First-principles data

1. Fe2Rh (I4/mmm): DFT (r2SCAN) Fe magnetic moment 3.14 Bohr magnetons, Rh magnetic moment 1.02 Bohr magnetons
2. Sr4CaYCu4Ga2O14 (C2): DFT (r2SCAN) (remark: metallic, and in good metals electrons carry most of the heat) K/μ 2.00, longitudinal wave speed cL 6.20 km s⁻¹, transverse sound velocity 3.40 km s⁻¹, mean sound speed 3.79 km s⁻¹, θD 482 K, minimum phonon thermal conductivity 1.3 W m-1 K-1
3. V5RhIr4 (P4/mmm): DFT (r2SCAN) reflectance (λ = 450 nm) 64 %, reflectance (λ = 550 nm) 62 %, reflectance (λ = 633 nm) 60 %, reflectance (λ = 650 nm) 60 %
4. ZnNiO(AsO4) (Pnma): hybrid DFT (HSE06) size of the largest magnetic moment inside any nickel atomic sphere 1.00 Bohr magnetons, size of the largest magnetic moment inside any oxygen atomic sphere 0.15 Bohr magnetons
5. Au5Ga4 (I4/m): DFT (r2SCAN) calculated E_gap with SO coupling 0.00 eV
6. Cs2OsO5 (Fmm2): r2SCAN+rVV10 number of 5p electrons per cesium atom in filled states 5.9, cesium 5p band centre (filled states only, valence band top at zero) -6.28 eV, number of 5d electrons per osmium atom in filled states 4.6, osmium 5d band centre (filled states only, valence band top at zero) -5.51 eV, number of 2p electrons per oxygen atom in filled states 4.8, oxygen 2p band centre (filled states only, valence band top at zero) -2.22 eV
7. GaMoO4F (P4/nmm): DFT (r2SCAN) number of 2p electrons per oxygen atom in filled states 4.7, oxygen 2p band centre (filled states only, valence band top at zero) -2.34 eV, number of 2p electrons per fluorine atom in filled states 5.6, fluorine 2p band centre (filled states only, valence band top at zero) -2.88 eV
8. AgCdInF6 (P42nm): r2SCAN + SOC spin splitting of the valence band 0.00 meV, spin-orbit-induced spin splitting in the conduction band 0.00 meV
9. SrPd2As2 (I4/mmm): DFT (r2SCAN) unscreened plasma frequency 3.78 eV, root mean square (RMS) electron velocity on the Fermi surface 5.38 ×10⁵ m/s, ρ0λ product 20.8 ×10⁻¹⁶ Ω m², min. plasma freq. 2.29 eV, largest principal value of ωp 4.34 eV, resistivity scaling figure of merit ρλ for the best axis 16.2 ×10⁻¹⁶ Ω m²
10. TaPd6Cu (P4/mmm): DFT (r2SCAN) Ta 5d contribution to N(EF) in states per eV per Ta atom 0.57, Pd 4d contribution to N(EF) in states per eV per Pd atom 0.60, Cu 3d contribution to N(EF) in states per eV per Cu atom 0.35
11. Mg2NiCu (Fm-3m): DFT (r2SCAN) cell volume per atom 14.4 Å³/atom
12. U2Co21B6 (Fm-3m): DFT (r2SCAN) U magnetic moment -0.95 Bohr magnetons, B magnetic moment -0.07 Bohr magnetons
13. NaCrSe2 (R-3m): r2SCAN + SOC anisotropy constant K -0.051 MJ/m³, magnetic anisotropy energy (MAE) -0.026 meV per magnetic atom, spin-only saturation magnetization μ₀M_s 0.42 T [experiment: saturation moment per atom 0.75 μB (single crystal, in a saturating field, 2 K, SQUID magnetometry)]
14. EuHg2 (P6/mmm): DFT (r2SCAN) relative change in magnetic moment per unit volumetric strain, (dM/M)/(dV/V) 0.06, K 37.8 GPa
15. YPtAu2 (I4/mmm): DFT (r2SCAN) ΔHf -0.82 eV/atom
16. Tutton salt K2Cu(SO4)2·6H2O: r2SCAN+U cell volume per atom 10.4 Å³/atom [experiment: volume 10.56 Å³/atom (diffraction)]
17. ordered In0.5Al0.5Sb (P-4m2): r2SCAN+rVV10 number of 5s electrons per indium atom in filled states 1.1, indium 5s band centre (filled states only, valence band top at zero) -5.93 eV, number of 5p electrons per indium atom in filled states 1.9, number of 3p electrons per aluminum atom in filled states 1.9, number of 5s electrons per antimony atom in filled states 1.4, antimony 5s band centre (filled states only, valence band top at zero) -9.44 eV
18. La2MgPd3As4 (P-4m2): DFT (r2SCAN) average QTAIM atomic volume of La 22.4 Å³, average QTAIM atomic volume of Mg 6.2 Å³, average QTAIM atomic volume of Pd 20.0 Å³, average QTAIM atomic volume of As 23.0 Å³
19. CuGa2Se3S (P1): DFT (r2SCAN) Cu magnetic moment 0.13 Bohr magnetons
20. LaGa2Sn (P4/mmm): DFT (r2SCAN) ΔHf -0.51 eV/atom
21. Cu3Ga7Se12 (Cm): DFT (r2SCAN) Cu 3d contribution to N(EF) in states per eV per Cu atom 0.051, Ga 4s contribution to N(EF) in states per eV per Ga atom 0.002, Ga 4p contribution to N(EF) in states per eV per Ga atom 0.002, Se 4p contribution to N(EF) in states per eV per Se atom 0.017
22. V2CrB6 (P6/mmm): DFT (r2SCAN) elastic shear modulus 237 GPa, Young's modulus 552 GPa, Poisson's ratio σ 0.16, density ρ 5.20 g cm⁻³, K 268 GPa, universal anisotropy 0.17
23. K2MgZrMo4O16 (C2/m): r2SCAN shifted to the HSE06 gap long-wavelength limit of the optical refractive index n∞ 1.85, electronic part of the relative permittivity (εel) 3.41, refractive index at 589 nm 1.89, birefringence in the long-wavelength limit 0.045, optical birefringence at 589 nm 0.047, constringence 28
24. CsScVI6 (P312): r2SCAN+U+rVV10 V magnetic moment 2.69 Bohr magnetons